DFT results

Li₂LaInO₄ [I4̄2m] by r²SCAN+D3(BJ)-ATM → average volume per atom 12 Å³ per atom
ordered Ge₀.₃Si₀.₇ [Imm2] by LDA → average volume per atom 21 Å³ per atom
yavapaiite-type BaGeP₂O₈ [C2/m] by PBEsol → average volume per atom 13 Å³ per atom; vs experiment: volume 12.95 Å³/atom (293 K, diffraction)
ordered Ga₀.₂Al₀.₈As₀.₄Sb₀.₆ [I4̄m2] by r²SCAN → average volume per atom 27 Å³ per atom
Nb₄VRu [P4/mmm] by r²SCAN → average volume per atom 16 Å³ per atom
MgCd₅Te₆ [R3] by r²SCAN → average volume per atom 35 Å³ per atom
kesterite Ag₂ZnSnTe₄, biaxial ε_∥ = +0.75%, (001) plane by PBEsol → average volume per atom 31 Å³ per atom
LaTaNbIr₂ [I4̄m2] by PET-OMAD-S (machine-learned potential) → average volume per atom 21 Å³ per atom
Mo₃CuAl₂ [P2/m] by EAM (force field) → average volume per atom 16 Å³ per atom
ordered HfTa₀.₅Nb₀.₅C₂ [Pmm2] by r²SCAN → average volume per atom 12 Å³ per atom
AlB2-type VB2 [P6/mmm], +1.5% uniaxial strain along [0001] by PBEsol → average volume per atom 8 Å³ per atom; vs experiment: unstrained VB2 (P6/mmm): volume 7.93 Å³/atom (295 K, diffraction)
ordered Hg₀.₂₅Zn₀.₇₅S₀.₅Te₀.₅ [R3m] by PBEsol → average volume per atom 25 Å³ per atom
ScIn2AlO6 [C2/m] by MACE-MPA-0+D3(BJ) (machine-learned potential) → average volume per atom 11 Å³ per atom
TaCo₂Cu [P4/mmm] by LDA → average volume per atom 12 Å³ per atom
ordered MoSn₁.₅Ge₀.₅ [Fmm2] by BEEF-vdW → average volume per atom 20 Å³ per atom
ZrRu₄Zn₂Ge [P4/mmm] by AM05 → average volume per atom 14 Å³ per atom